r2SCAN gives LiMg₂In₂ [Cmmm] (spin-unpolarized) a density of 4.40 g/cm3, a cohesive energy of the solid of 2.16 eV atom⁻¹ and an electronic DOS g(E_F) of 0.306 per eV per atom. r2SCAN predicts that cubic cesium hexafluoroaluminate [Fm3̄m] has a clamped-ion dielectric permittivity ε(∞) of 2.21, a wavenumber of the lowest optical phonon at the Γ point of -33 cm-1 and a top of the phonon spectrum at Γ with the LO–TO correction applied of 623 cm-1. r²SCAN+rVV10 gives Cs6OTe2 [Fm-3m] a formation energy per atom of -1.30 eV atom⁻¹. r2SCAN predicts that Li₂MgSb [F4̄3m] has a formation energy per atom of -0.35 eV atom⁻¹. r²SCAN, for the best-conducting or the mean polarisation predicts that Lu₂TlC [P6₃/mmc] (remark: above a zero of ε1 at 1.31 eV that is too damped to count) has a lowest plasmon energy for the electric field along the most conductive direction or averaged over directions of 7.48 eV. r²SCAN+rVV10 gives Cs4Cu3Cd5Sb15 [R3] a magnetic moment per atom of 0.00 Bohr magnetons per atom. r²SCAN+D4 predicts that ZnMoTeO₆ [P2₁2₁2] has an average volume per atom of 13.0 Å^3/atom. Experimentally, ZnMoTeO6 (P21212) has a volume of 13.16 Å³/atom (293 K, diffraction). r²SCAN, from the optical spectrum gives CaTl₂Pb [P4/mmm] a ħω_p (Drude) of 7.29 eV. phonons alone in r²SCAN, at 300 K predicts that K₃H [P3̄m1] has an electron λ_mfp (300 K, r2SCAN) of 30.8 nm. r²SCAN+rVV10 predicts that rhombohedral graphitic C3N4 [R3m] has a computed Kane energy parameter of the lowest vertical band-to-band transition of 0.04 eV. r2SCAN predicts that MgIn₂Se₄ (magnesium indium selenide) [P4̄2m] has a clamped-ion dielectric permittivity ε(∞) of 5.95, a wavenumber of the lowest optical phonon at the Γ point of 56 cm-1 and a top of the phonon spectrum at Γ with the LO–TO correction applied of 305 cm-1. a fit to the RPA's screening (on r²SCAN's bands) predicts that NaLaSe₂ [R3̄m] has a screening parameter μ of 1.18 Å⁻¹. PBEsol gives Sr₂PtSiC₆ [P6̄m2] (wavelength: 800, thickness: 10) a metric chroma (C*) of 32, a planar-surface α_s of 44 %, a visible light transmittance of a film 10 nm thick of 66 %, a hyperbolic bandwidth of 0.89 eV and a polarization-dependent reflectance difference (800 nm) of 40 points. a calculation of effective masses (r²SCAN on HSE06+D3's structure, without spin-orbit coupling) gives AgAuCl₄ (silver tetrachloroaurate) [C2/c] an average hole effective mass (r2SCAN) of 1.64 mₑ, an electron density-of-states effective mass of 1.55 mₑ, a minimum directional electron effective mass of 0.72 mₑ, a maximum directional electron effective mass of 4.14 mₑ, a splitting between the lowest and next conduction bands at the conduction band minimum of 0.46 eV and a m*_DOS,h of 1.67 mₑ. r2SCAN predicts that LiMgGe [F4̄3m] has a formation energy per atom of -0.21 eV atom⁻¹. r2SCAN predicts that BeC₇N₂ [I4̄m2] has a magnetic moment per atom of 0.00 Bohr magnetons per atom.